Calculated properties

Compound; Symmetry; expt.; Method; Remark; Mean atomic volume [Å³/atom]
AlTlAgCuS4; I-4, No. 82; -; r2SCAN; -; 21.7
In2S3; Cc, No. 9; In2S3 (R-3c): volume = 21.83 Å³/atom (diffraction); PBEsol; -; 25.4
Pd2HfGe2; I4/mmm; -; MS0; -; 16.4
Pb2CdSnS4; P4mm; -; r2SCAN; -; 24.9
Pt2MnMgN; P4/mmm, No. 123; -; LAK; "not the ground state; doubtful"; 14.7
Fe4C3O; R-3m, No. 166; -; HSE06; doubtful: the cell isn't fully relaxed; 9.2
NpSb; P4/mmm, No. 123; NpSb (Fm-3m): volume = 30.58 Å³/atom (diffraction); mBEEF; -; 24.3
PdP2F12; P-1; -; rev-vdW-DF2; -; 12.6